Calculated properties

DFT (r2SCAN) run on Ti3W intermetallic in Fm-3m finished: calculated band gap = 0.00 eV
r2SCAN+U run on Sr2ScWO6 in R-3 finished: calculated band gap = 0.95 eV
r2SCAN+rVV10 run on GeV4Te8 in F-43m finished: calculated band gap = 0.00 eV
DFT (r2SCAN) run on SrGeF6 in R-3 finished: calculated band gap = 7.30 eV
DFT (r2SCAN) run on silver bismuth indium sulfide AgBiIn4S8 in R3m finished: calculated band gap = 0.36 eV
DFT (r2SCAN) run on palladium selenide Pd5Se8 in F-43m finished: calculated band gap = 0.00 eV
DFT (r2SCAN) run on rubidium protactinium fluoride Rb2PaF7 in C2/c finished: calculated band gap = 4.68 eV
DFT (r2SCAN) run on LaPdAu11 in C2/m finished: calculated band gap = 0.00 eV
DFT (r2SCAN) run on calcium platinum oxide CaPtO3 in Cmcm finished: calculated band gap = 1.67 eV
DFT (r2SCAN) run on Sr2ZnGe2OS6 in P-421m finished: calculated band gap = 2.87 eV [observed: band gap 3.3 eV (powder, 295 K, diffuse reflectance)]
DFT (r2SCAN) run on niobium rhodium phosphide NbRhP in Pnma finished: calculated band gap = 0.00 eV [observed: band gap 0 eV (C37 (Co2Si type), a metal, no gap)]
DFT (r2SCAN) run on SnRbIO6 in P6322 finished: calculated band gap = 3.07 eV
r2SCAN+U run on barium manganese niobium oxide Ba2MnNbO6 in I4/mmm finished: calculated band gap = 0.98 eV
r2SCAN+rVV10 run on MgMnGa4Se8 in P-4 finished: calculated band gap = 2.21 eV
DFT (r2SCAN) run on lead hafnium sulfide PbHfS3 in Pnma finished: calculated band gap = 1.73 eV
DFT (r2SCAN) run on Ag2K2GeS4 in Fddd finished: calculated band gap = 2.14 eV